YbZn2Sb2 (P-3m1): theory against experiment

Lattice constant c
- calculated, PBEsol: 7.23 Å
- lab: 7.401 Å (trigonal CaAl2Si2 type, 173 K, single crystal x-ray diffraction)

Lattice constant a
- calculated, PBEsol: 4.405 Å
- lab: 4.446 Å
- lab: 4.442 Å (single crystal, single-crystal X-ray diffraction)
- lab: 4.444 Å (powder, Guinier X-ray diffraction)

Debye temperature
- calculated, r2SCAN+rVV10: 189 K
- lab: 204 K (trigonal CaAl2Si2 type, calorimetric, specific heat)